DFT results

PW91 gives ZnGeN2 (space group R3m) (remark: without LO-TO splitting) a highest zone-center phonon frequency of 746 cm-1. Experiment gives ZnGeN2 (Pna21) a highest zone-centre phonon of 785.9 cm⁻¹ (single crystal, polarized micro-Raman). PET-MAD-S 1.6 (machine-learned potential) predicts that TaVS5 (space group Pm) (at 6 GPa) (remark: doubtful: it relaxed to a cell whose proportions differ from the given one's by over 8%) has a volume of 19 Å³/atom. GLLB-SC gives AlGaN2 (space group R-3m, #166) (+1% biaxial strain in the (0001) plane) a calculated band gap of 4.1 eV. SevenNet-l3i5 (machine-learned potential) predicts that Zr2Co2In (space group P4/mbm) (+1.5% uniaxial strain along [100]) has a volume of 17 Å³/atom. DFT-PBE predicts that NiZnInP (space group P3m1) has a density of 6.378 g/cm³, a mean distance to the nearest neighbour of 2.384 Å, a lattice constant a of 3.776 Å, a lattice constant c of 5.690 Å and a mean distance from the P site to its 9 nearest neighbours of 2.703 Å. DFT (LDA) gives MgO2Sn (space group P4mm, #99) a mean electron effective mass of 0.50 m_e. Vashishta (force field) gives 21R-silicon carbide (+1.5% uniaxial strain along [0001], other dimensions held) an energy relative to the unstrained cell of 3.030 meV/atom and a uniaxial stress, positive in tension of 6.096 GPa. vdW-DF-C09 predicts that wurtzite SiGe (space group P63mc) (-4.5% uniaxial strain along [11-20]) has an energy relative to the unstrained cell of 21.75 meV/atom and a uniaxial stress, positive in tension of -7.113 GPa. DFT-r2SCAN gives wurtzite zinc selenide (at 2 GPa) a volume of 22 Å³/atom. Experimentally, ZnSe (P63mc) at ambient pressure has a volume of 22.39 Å³/atom (diffraction). DFT-PBE gives O6Pb2SnZr (space group P4mm, #99) (remark: doubtful) a lattice constant c of 8.392 Å. revPBE gives SnSi4C2Ge3 (space group Cm) a calculated band gap of 0.0 eV. optB88-vdW gives MoS2Se2Sn (space group P3m1, #156) a density of states within about 0.2 eV of the Fermi level of 0.248 states/eV per atom. DFT-HSE06 gives Hf3SiO8 (space group C2/m) a calculated smallest direct gap of 4.263 eV. MACE-MPA-0+D3(BJ) (machine-learned potential) predicts that ScB2AlN4 (space group P-42m) has a volume of 9 Å³/atom. DFT-PBE gives CaMn2Sb2 (space group P-3m1) a largest spin moment on one atom of 3.832 μB. As measured, it has an ordered moment of 2.8 μB (trigonal CaAl2Si2-type, for Mn, neutron diffraction). LAK gives Pt8SiGe3 (space group P-6m2) (remark: doubtful: it includes the strain energy of another functional's geometry) a formation energy of -0.3 eV/atom. DFT-PBE gives Ni4Si3Ge (space group Pm) a volume of 13 Å³/atom. CHGNet 0.3.0 (machine-learned potential) predicts that B2 cesium chloride (+0.75% biaxial strain in the (001) plane) has an energy relative to the unstrained cell of 0.419 meV/atom and a mean in-plane stress, positive in tension of 0.215 GPa. DFT-PBE gives IrPdSi4Ti2 (space group Pm, #6) (+1.5% biaxial strain in the (001) plane) a volume of 15 Å³/atom. r2SCAN+D3(BJ) gives Al4SSe3 (space group P3m1, #156) (+2.4% biaxial strain in the (0001) plane) a strain normal to the (0001) plane of -1.300 %. DFT (LDA) gives AgBiEu (space group P6_3/mmc, #194) a net magnetic moment of 2.3 μB/atom. PET-MAD-S 1.6 (machine-learned potential) gives As3In5N2 (space group C2, #5) (-1.5% biaxial strain in the (001) plane) a volume of 22 Å³/atom. DFT-PBEsol gives N2TiW (space group P-6m2, #187) (+2% biaxial strain in the (0001) plane) (remark: doubtful: the average over energy may be far from the value at the Fermi level itself, and can even change the other way) a density of states within about 0.2 eV of the Fermi level of 0.500 states/eV per atom. DFT-r2SCAN gives Ge5N8Si (space group R-3m, #166) (-3.6% uniaxial strain along [1-100], other dimensions held) a mean electron effective mass of 0.35 m_e.